ordered W0.5Mo0.5O3 (Cmm2, #35) by SevenNet-l3i5 (machine-learned potential) -> volume 15 Å³/atom
K2TlScBr6 (Fm-3m, #225) by DFT-PBE -> volume 40 Å³/atom
Pt3Ni3GeSi5 (Pm, #6) by SevenNet-0 (machine-learned potential) -> volume 14 Å³/atom
Ba2FeNbO6 (P4/mmm, #123), +3% biaxial strain in the (001) plane by PET-OMat-S (machine-learned potential) (remark: not the ground state) -> volume 14 Å³/atom
In6AlSb7 (R3, #146) by DFT-PBE -> volume 36 Å³/atom
SrAuSi3 (I4mm, #107) by PBE+D4 -> volume 19 Å³/atom
V (Im-3m) by MEAM (force field) -> volume 14 Å³/atom; vs observed: volume = 13.85 Å³/atom (diffraction)
K2HgAs (P63/mmc, #194) by DFT-PBEsol -> volume 31 Å³/atom
LuCuNBr (P3m1, #156) by DFT-PBEsol -> volume 18 Å³/atom
Bi3SbSeTe5 (Cm, #8) by DFT-PBE -> volume 35 Å³/atom
Ge5Sn (P2/m, #10), +2.4% biaxial strain in the (001) plane by GFN1-xTB (tight binding) -> volume 26 Å³/atom
cubic LiNbO3 by vdW-DF-C09 -> volume 12 Å³/atom; vs observed: LiNbO3 (R3c): volume = 10.62 Å³/atom (293 K, diffraction)
WSSe (P-3m1, #164), -1.5% uniaxial strain along [11-20] by CHGNet 0.3.0+D3(BJ) (machine-learned potential) -> volume 19 Å³/atom
WC-type MoN, -2% biaxial strain in the (10-10) plane by SevenNet-0 (machine-learned potential) -> volume 10 Å³/atom; vs observed: unstrained MoN (P63mc): volume = 10.01 Å³/atom (diffraction)
Ni5Ga3 (Cmmm, #65), +2% uniaxial strain along [001] by DFT-r2SCAN -> volume 12 Å³/atom; vs observed: unstrained Ni5Ga3 (Cmmm): volume = 11.92 Å³/atom (diffraction)
ordered Ga0.5Al0.5As (Cm, #8), -1% biaxial strain in the (001) plane by DFT-r2SCAN -> volume 23 Å³/atom
GaB3As4 (P3m1, #156) by MACE-MPA-0 (machine-learned potential) -> volume 16 Å³/atom
Sn5SiGe6 (P3m1, #156) by SevenNet-0+D3(BJ) (machine-learned potential) -> volume 27 Å³/atom
Mg2Sn3O8 (C2/m, #12) by DFT (LDA) -> volume 12 Å³/atom
rock-salt BaTe (Fm-3m, #225), +1.2% uniaxial strain along [001] by DFT-PBE -> volume 45 Å³/atom; vs observed: unstrained BaTe (Fm-3m): volume = 42.62 Å³/atom (diffraction)
Pt2GeSi (P21/m) by DFT-PBE -> volume 16 Å³/atom
ZnSbAsO (P4/nmm, #129), at 6 GPa by DFT (LDA) -> volume 16 Å³/atom
ScAlO3 (R3c, #161), -3.6% uniaxial strain along [0001] by RPBE -> volume 10 Å³/atom; vs observed: unstrained ScAlO3 (Pnma): volume = 9.30 Å³/atom (293 K, diffraction)
Ge7C (P-43m, #215), -1.5% biaxial strain in the (001) plane by GFN1-xTB (tight binding) -> volume 21 Å³/atom
BC8 Si by DFT-PBEsol -> volume 18 Å³/atom; vs observed: volume = 18.26 Å³/atom (diffraction)
W (I4/mmm) by DFT-r2SCAN -> volume 16 Å³/atom; vs observed: W (Im-3m): volume = 15.85 Å³/atom (diffraction)
h-ZrRuP by DFT-PBEsol -> volume 15 Å³/atom
LiAgF2 (Cm, #8), -0.8% uniaxial strain along [100] by DFT-PBEsol -> volume 11 Å³/atom
MgZnO2 (Cm), +1.5% biaxial strain in the (001) plane by DFT (LDA) -> volume 12 Å³/atom
NiCuSnBi (Pmm2, #25) by PET-OMat-S (machine-learned potential) -> volume 19 Å³/atom
NbO2 (I41/amd, #141) by RPBE -> volume 12 Å³/atom; vs observed: NbO2 (I41/a): volume = 11.68 Å³/atom (diffraction)
ThB12 (Fm-3m, #225), at 5 GPa by vdW-DF-cx -> volume 8 Å³/atom